Computed values

crystal, symmetry, system, theory, remark, result, experimental value
manganese palladium oxide MnPdO4, -, sheet, DFT-HSE06, -, calculated largest Eg near the Fermi energy 3.213 eV; calculated occupied-unoccupied gap 3.213 eV; max. atomic spin moment ms 2.825 Bohr magnetons, -
ordered GaP0.5As0.5, No. 11, -, DFT-HSE06, -, calculated largest Eg near the Fermi energy 1.065 eV; calculated occupied-unoccupied gap 1.065 eV, "GaP0.5As0.5 (alloy, F-43m): band gap 2.0 eV (300 K)"
RbScSe2O6, No. 186, "sulfur-for-oxygen substitution (4-fold site), substituted fraction x = 1/24", DFT-r2SCAN, -, calculated largest Eg near the Fermi energy 3.394 eV; calculated occupied-unoccupied gap 3.394 eV, "undoped RbScSe2O6 (P63mc): optical gap 4.9 eV (298 K, UV-vis diffuse reflectance)"
ordered Sc0.5Al0.5N, No. 26, "neutral vacant aluminum site, periodic cell with 32 atoms", DFT-HSE06, -, calculated largest Eg near the Fermi energy 1.413 eV; calculated occupied-unoccupied gap 1.407 eV; total spin magnetic moment of the cell 1 Bohr magnetons; max. atomic spin moment ms 0.279 Bohr magnetons, -
strontium metasilicate, No. 221, -, vdW-DF-cx, -, calculated largest Eg near the Fermi energy 2.955 eV; calculated occupied-unoccupied gap 2.955 eV, -
chalcopyrite magnesium silicon phosphide, -, "sodium-for-magnesium substitution, substituted fraction x = 1/16", DFT-HSE06, "doubtful: the k-mesh, or the interpolation on it, may be too coarse", calculated largest Eg near the Fermi energy 1.637 eV, "undoped MgSiP2 (chalcopyrite, I-42d): band gap 2.34 eV (UV-vis-NIR transmittance)"
beryllium mercury sulfide BeHg3S4, No. 8, "neutral vacant sulfur site (site 4 of 4), periodic cell with 32 atoms", HISS, -, calculated largest Eg near the Fermi energy 2.353 eV; calculated occupied-unoccupied gap 2.353 eV, -
silicon dioxide, No. 9, "silver-for-silicon substitution (site 2 of 2), substituted fraction x = 1/12", DFT-HSE06, -, calculated largest Eg near the Fermi energy 4.246 eV; calculated occupied-unoccupied gap 1.908 eV; total spin magnetic moment of the cell 3 Bohr magnetons; max. atomic spin moment ms 0.799 Bohr magnetons, "undoped SiO2 (quartz, P3121): band gap 9.0 eV (approximate)"
Sc3Al3N2O6, No. 12, "neutral vacant nitrogen site, periodic cell with 28 atoms", RS-DDH, doubtful, calculated largest Eg near the Fermi energy 1.315 eV, -
ordered Cs1.5K0.5S, No. 115, -, AM05, -, calculated largest Eg near the Fermi energy 1.996 eV; calculated occupied-unoccupied gap 1.996 eV, -
ordered MgS0.5Te0.5, No. 160, "neutral vacant sulfur site, periodic cell with 64 atoms", r2SCAN50, -, calculated largest Eg near the Fermi energy 4.019 eV; calculated occupied-unoccupied gap 4.019 eV, -
CrNiF6, R-3, "Cl substituting for F, 1 in 24", DFT-HSE06, doubtful, calculated largest Eg near the Fermi energy 2.106 eV, -
indium gallium aluminum nitride In2Ga2Al3N7, No. 160, "neutral vacant aluminum site (site 1 of 3), periodic cell with 42 atoms", DFT-PBEsol, -, calculated largest Eg near the Fermi energy 0.264 eV; calculated occupied-unoccupied gap 0.000 eV, -
Sc2S2Se, No. 71, "titanium-for-scandium substitution, substituted fraction x = 1/18", DFT-HSE06, doubtful, calculated largest Eg near the Fermi energy 1.784 eV; calculated occupied-unoccupied gap 1.784 eV, -
chalcopyrite copper aluminium diselenide, -, "boron-for-copper substitution, substituted fraction x = 1/8", DFT-HSE06, -, calculated largest Eg near the Fermi energy 1.353 eV; calculated occupied-unoccupied gap 0.000 eV; max. atomic spin moment ms 0.000 Bohr magnetons, undoped CuAlSe2 (I-42d): band gap 2.6 eV
bismuth sulfide bromide, No. 11, -, RS-DDH, -, calculated largest Eg near the Fermi energy 2.256 eV; calculated occupied-unoccupied gap 2.256 eV, BiSBr (Pnma): band gap 1.95 eV (experimental value quoted from Springer Materials)